compound & symmetry & case & observed & theory & remark & result \\
\hline
Ru2CuAl6 & C2/m & (100) surface, 16.7 Å film & - & DFT (PBEsol) & - & mean density of states in a window of roughly ±0.2 eV centred on E$_{F}$ 0.324 states/eV per atom \\
GeMg$_{2}$O$_{6}$Ti & No. 146 & gallium incorporated on the germanium sublattice (Ga$_{\mathrm{Ge}}$), 1 in 4 & - & r2SCAN meta-GGA & - & substitutional energy 1.9 eV \\
AlInN$_{2}$ & No. 122 & neutral aluminum-on-indium antisite (Al$_{\mathrm{In}}$), 32-atom cell, from the pure elements & - & PBEsol+D3(BJ) & doubtful: it includes the strain energy of another functional's geometry & formation energy E$_{f}$ -2.3 eV \\
O$_{8}$Si$_{3}$Sn & No. 12 & nitrogen incorporated on the oxygen sublattice (N$_{\mathrm{O}}$) (next to 3 Si), 12.5% N & - & DFT (PBEsol) & - & total magnetic moment per cell 1 μ_B; maximum site-projected spin moment 0.308 μ_B \\
HfSn & No. 166 & (11-20) face, 9.6 Å film & - & PET-MAD-S 1.6 (machine-learned potential) & - & E$_{surf}$ 1.3 J m⁻² \\
Ge$_{2}$MgN$_{8}$Si$_{2}$Zn$_{3}$ & No. 1 & - & - & DFT (PBE) & - & calculated electronic band gap 2.7 eV \\
Mg$_{2}$S$_{5}$Zn$_{3}$ & No. 8 & neutral magnesium-on-zinc antisite (Mg$_{\mathrm{Zn}}$) (site 3 of 3), 30-atom cell & - & PBE+D3 & - & calculated largest energy gap near the Fermi level 2.796 eV; calculated energy separation between the highest filled and lowest empty states 2.796 eV \\
CrFeTe$_{2}$ & No. 164 & (10-10) face, 3.5 Å film & - & SevenNet-l3i5 (machine-learned potential) & - & E$_{surf}$ 0.5 J m⁻² \\
MgO$_{2}$Zn & No. 166 & - & - & MACE-MPA-0+D3(BJ) (machine-learned potential) & - & volume per atom 10 Å^3/atom \\
Bi$_{4}$S$_{5}$Sb$_{4}$Se$_{6}$Te & No. 6 & - & - & PBE+D3(BJ) & - & formation enthalpy -0.3 eV per atom \\
graphite (C) & P63/mmc & under +3% of biaxial strain in the (0001) plane & - & SCC-DFTB+LJ (tight binding) & - & calculated energy separation between the highest filled and lowest empty states 0.000 eV \\
body-centered cubic Ba & - & - & volume 62.50 Å³/atom (5 K, diffraction) & DFT (PBEsol) & - & volume per atom 59 Å^3/atom \\
AsO$_{5}$V & No. 2 & two-dimensional crystal, 1 layer & - & PBE+D3(BJ) & - & electron affinity (EA) 7.2 eV \\
AlGa$_{2}$In$_{3}$Se$_{6}$ & - & two-dimensional crystal & - & PET-MAD-S 1.6 (machine-learned potential) & - & formation enthalpy -0.7 eV per atom \\
HfO$_{4}$Ti & No. 13 & (001) face, 10.1 Å film & - & SevenNet-0 (machine-learned potential) & - & E$_{surf}$ 1.1 J m⁻² \\
InGaAlP3 & P3m1 & (11-20) surface, 7.9 Å film & - & WC & doubtful: it includes the strain energy of another functional's geometry & E$_{surf}$ 0.8 J m⁻² \\
SnPbSi4Ge6 & Cm & - & - & GFN1-xTB (tight binding) & - & Voigt–Reuss–Hill shear modulus 32.17 GPa; Hill-averaged Young's modulus 83.80 GPa; maximum zone-centre phonon frequency ω$_{max}$ of the modelled cell 339.6 cm⁻¹ \\
MgHg2Te3 & I-4m2 & (100) surface, 9.2 Å film & - & HSE06@PBE & - & calculated electronic band gap 1.7 eV \\
In$_{6}$AlGaN$_{8}$ (indium aluminum gallium nitride) & Pm, No. 6 & - & - & DFT (PBE) & - & alloy formation enthalpy from the Pm parent compounds In$_{3}$GaN$_{4}$ and In$_{3}$AlN$_{4}$ 0.444 meV per atom \\
theta-Al2Cu & I4/mcm & (101) surface, 7.6 Å film & - & PBE+D4 & - & mean density of states in a window of roughly ±0.2 eV centred on E$_{F}$ 0.369 states/eV per atom \\
GaIn$_{2}$Se$_{3}$ & No. 8 & two-dimensional crystal, 2 layers & - & PBE+D3(BJ) & - & calculated lowest direct band-gap energy E$_{dir}$ 1.177 eV \\
rucklidgeite (Bi$_{2}$PbTe$_{4}$) & - & two-dimensional crystal, 1 layer & - & r²SCAN+rVV10 & - & electron affinity (EA) 4.3 eV \\
SZn & - & (110)-oriented film, about 10 Å thick, with O for the outermost S & - & DFT (PBEsol) & - & mean nearest-neighbour (NN) spacing 2.115 Å; height difference Δz between the highest and lowest atoms 6.628 Å; minimum distance d$_{min}$ from a substitution site to any atom in the rest of the slab 1.955 Å \\
As$_{3}$In$_{4}$N & No. 160 & (11-20) face, 10.2 Å film & - & r2SCAN meta-GGA & - & calculated lowest direct band-gap energy E$_{dir}$ 0.559 eV \\
O$_{3}$Pb$_{2}$SSn$_{2}$ & - & two-dimensional crystal & - & DFT (PBEsol) & - & electron affinity (EA) 2.6 eV \\
Al3Ag & - & (111) film, about 9 Å thick, with Sn for the outermost Ag & - & DFT (PBEsol) & - & work function Φ 4.2 eV \\
S$_{2}$W & - & neutral vacancy on the tungsten sublattice (V$_{\mathrm{W}}$) in a sheet, 36-atom cell & - & HSE06 hybrid DFT & - & electron affinity (EA) 5.3 eV \\
HfO$_{8}$TiZr$_{2}$ & No. 21 & - & - & SevenNet-0 (machine-learned potential) & - & formation enthalpy -3.3 eV per atom \\
AlGaTe$_{2}$ & - & two-dimensional crystal, under -0.8% of biaxial strain in its plane & - & HSEsol & doubtful & electron affinity (EA) 3.4 eV \\
α-quartz GeO$_{2}$ & No. 152 & (0001) face, 5.7 Å film & - & PBE0@PBE & - & E$_{vac}$ − E$_{VBM}$ 9.9 eV \\
L12 TiZn3 & Pm-3m & - & - & DFT (PBEsol) & - & mean density of states in a window of roughly ±0.4 eV centred on E$_{F}$ 0.705 states/eV per atom \\
CrN$_{5}$W$_{4}$ & No. 38 & oxygen incorporated on the nitrogen sublattice (O$_{\mathrm{N}}$) (site 3 of 5), 10% O & - & DFT (PBEsol) & doubtful: differences from other cells or methods may come from unequal k-meshes, smearings or other settings & maximum site-projected spin moment 1.647 μ_B \\